* MgLaPd2Al (space group No. 129), (1 0 0) face, film thickness 8.5 Å: r2SCAN+rVV10 surface energy γ 1.26 J/m^2
* CaLa4Te5 (space group No. 139), neutral lanthanum on the calcium site, supercell size: 50 atoms: HSE03 density of states N(E) averaged over approximately E_F ± 0.4 eV 0.486 states/eV per atom
* potassium chromium disulfide (space group No. 160): optB88-vdW+U maximum local spin moment 3.146 μB; vs expt.: KCrS2 (R-3m): ordered moment = 3.04 μB (powder, for Cr, neutron diffraction)
* FeCu4S4 (space group No. 121), tin-for-iron substitution, sublattice concentration 1/4: PET-OMat-S (machine-learned potential) substitution energy 1.61 eV
* SrCa2Zn2Si2 (space group No. 166), (11-20) face, film thickness 8.3 Å: MACE-MPA-0 (machine-learned potential) surface energy γ 0.80 J/m^2
* HfZrSnS6 (space group No. 146), 2D sheet, N = 2 layers: HSE06+D3 ionization potential (IP) 7.28 eV
* Ag6InGa8 (space group No. 148), neutral indium on the gallium site (10-fold site), pure-element reservoirs, 30-atom supercell: PET-MAD-S 1.6 (machine-learned potential) defect formation enthalpy ΔH_f 0.10 eV
* LaCoC2 (space group No. 9), manganese-for-cobalt substitution, sublattice concentration 1/8: DFT-PBEsol (remark: doubtful) substitution energy 0.70 eV
* CdCrF6 (space group No. 148): PBEsol+U maximum local spin moment 2.031 μB
* Ba2CdTeO6 (space group No. 225), (1 1 0) face, film thickness 11.8 Å: DFT-r2SCAN ionization potential (IP) 5.93 eV
* beta1-Cu3Al, chromium-for-copper substitution (next to 4 Al and 4 Cu), sublattice concentration 1/24: HSEsol density of states N(E) averaged over approximately E_F ± 0.4 eV 0.232 states/eV per atom, spin polarisation near the Fermi level -3.30 %, maximum local spin moment 3.730 μB
* Cd3SeTe2 (space group No. 9), (0 1 0) face, film thickness 6.7 Å: DFT-HSE06 computed band gap 2.17 eV
* Pt6Ni5Si (space group No. 65), (0 1 0) face, film thickness 5.8 Å: PET-OMat-S (machine-learned potential) surface energy γ 2.08 J/m^2
* Mg2LaAg (space group No. 216), yttrium-for-lanthanum substitution, sublattice concentration 1/8: DFT-PBEsol density of states N(E) averaged over approximately E_F ± 0.4 eV 0.596 states/eV per atom
* CoCu5Al (space group No. 107), (1 0 0) face, film thickness 3.9 Å: DFT-HSE06 (remark: doubtful: it includes the strain energy of another functional's geometry) surface energy γ 1.49 J/m^2
* Ba2WO5 (space group Pnma), V substituting for W, 1 in 4: r2SCAN+D3(BJ)-ATM substitution energy 1.95 eV
* CaGa4 (space group No. 139), (1 0 0) face, film thickness 13.0 Å: DFT-PBEsol vacuum work function 3.92 eV
* Cs2LiYI6 (space group No. 225), neutral cesium-site vacancy, pure-element reservoirs, 40-atom supercell: DFT-PBEsol defect formation enthalpy ΔH_f 4.17 eV
* Zr2HfSiO8 (space group No. 82): DD-RSH-CAM computed band gap 7.00 eV
* Ca2Pd4InSn (space group No. 164), neutral calcium on the tin site, supercell size: 32 atoms: DFT-r2SCAN density of states N(E) averaged over approximately E_F ± 0.4 eV 0.438 states/eV per atom
* Hf2CrMn3 (space group No. 166), titanium-for-manganese substitution, sublattice concentration 1/12: DFT-r2SCAN (remark: doubtful) lattice parameter a 5.223 Å, c-axis lattice parameter 12.13 Å, avg. dopant–NN distance (6 neighbors) 2.601 Å, volume change per atom 2.472 %
* HfCo2NiSi5 (space group No. 156), tin-for-silicon substitution (site 5 of 5), sublattice concentration 1/20: DFT-HSE06 density of states N(E) averaged over approximately E_F ± 0.4 eV 0.269 states/eV per atom
* Co3Pd, (0001) film, about 8 Å thick, with Cu for the outermost Pd: PBEsol+SOC density of states N(E) averaged over approximately E_F ± 0.2 eV 0.867 states/eV per atom, maximum local spin moment 1.787 μB, maximum magnitude of the site-projected orbital moment 0.093 μB
* hcp titanium, substitutional gallium, x_Ga = 3.12%: r2SCAN-L density of states N(E) averaged over approximately E_F ± 0.4 eV 1.214 states/eV per atom
* GaBSi4P2 (space group No. 82): PET-OMat-S+D3(BJ) (machine-learned potential) E_form -0.06 eV per atom
* WRh (space group No. 123), (1 1 0) face, film thickness 7.7 Å: MS-PBEl vacuum work function 4.58 eV
* Ba6Au2Al (space group No. 69), (1 0 0) face, film thickness 8.5 Å: DFT-HSE06 vacuum work function 2.47 eV
* CsKPtTe2 (space group No. 44): mBJ computed band gap 1.35 eV
* AgAuCl4, neutral Cl vacancy (2-fold site) in a sheet, 36-atom cell, from the pure elements: SevenNet-l3i5 (machine-learned potential) defect formation enthalpy ΔH_f 0.92 eV
* BaPd2InGe (space group No. 129): PET-OMAD-S (machine-learned potential) c44 24.21 GPa, Hill-averaged Poisson ratio 0.374, v_L (polycrystal) 3.607 km/s, S-wave velocity of the polycrystalline material 1.617 km/s, θ_D^el 194.1 K
* KInS (space group No. 63), (0 0 1) face, film thickness 15.0 Å: TM EA 2.85 eV
* Ca3Ga2Ge2 (space group Immm), (010) surface, 6.7 Å film: DFT-r2SCAN (remark: doubtful) density of states N(E) averaged over approximately E_F ± 0.2 eV 0.465 states/eV per atom